First-principles data

compound & space group & system & method & remark & result & observed \\
\hline
triclinic TaVZr$_2$Se$_8$ & P-1 & - & HSE06 & - & net magnetic moment 0.2 μB/atom & - \\
rhombohedral Ti$_3$WC$_2$N$_2$ & R-3m & - & BLYP & doubtful: it includes the strain energy of another functional's geometry & formation energy -1.2 eV/atom & - \\
monoclinic Y$_2$C$_3$N$_6$ & C2/m & biaxial ε$_∥$ = +2.4%, (001) plane & r2SCAN & - & longest distance from C to its first shell of neighbours 1.242 Å; strain normal to the (001) plane -0.812 % & - \\
tetragonal Mn$_2$AlGa & P4/mmm & at the lattice parameters of Mn$_2$CuGa & PBEsol+DMFT & - & largest lasting moment of a d shell in the paramagnet 2.303 μB; largest instantaneous moment of a d shell 2.798 μB & - \\
triclinic Ni$_2$BrCl$_3$ & P1 & P1 ordered phase, 36% dissimilar pairs & LDA+U & doubtful: it includes the strain energy of another functional's geometry & energy relative to the P1 order with 50% unlike pairs -0.014 meV/atom & - \\
Cs2Rb2HgSb2 & R-3m & - & PBEsol & doubtful & mean electronic relative permittivity 5.550; long-wavelength refractive index (mean over directions) 2.356 & - \\
tetragonal FeNb$_2$O$_6$ (ferrous niobate) & P4$_2$/mnm & - & r²SCAN+rVV10 & - & volume 11 Å³/atom & FeNb2O6 (Pbcn): volume 11.43 Å³/atom (diffraction) \\
monoclinic C$_3$Cl$_3$N$_3$ & C2/c & pressure: 4 GPa & LDA & - & hole mass (harmonic mean over directions) 1.477 m_e & - \\
tetragonal YRu$_4$Si$_6$ & I-42m & - & PET-OMat-S (machine-learned potential) & - & volume 16 Å³/atom & - \\
tetragonal BeZnGe$_2$As$_4$ & I-42m & - & PET-MAD-S 1.6 (machine-learned potential) & - & shear modulus (Hill average) 45.53 GPa; Young's modulus (Hill average) 111.5 GPa; elastic constant C11 111.7 GPa; elastic constant C12 45.32 GPa; elastic constant C13 46.53 GPa; elastic constant C33 107.3 GPa & - \\
tetragonal AgCuCdSiSe$_4$ & I-4 & - & r2SCAN & - & volume 24 Å³/atom & - \\
triclinic C$_{18}$H$_{12}$N$_4$ & P-1 & pressure: 1.5 GPa & DD-r²SCANH & - & theoretical band gap 2.7 eV & - \\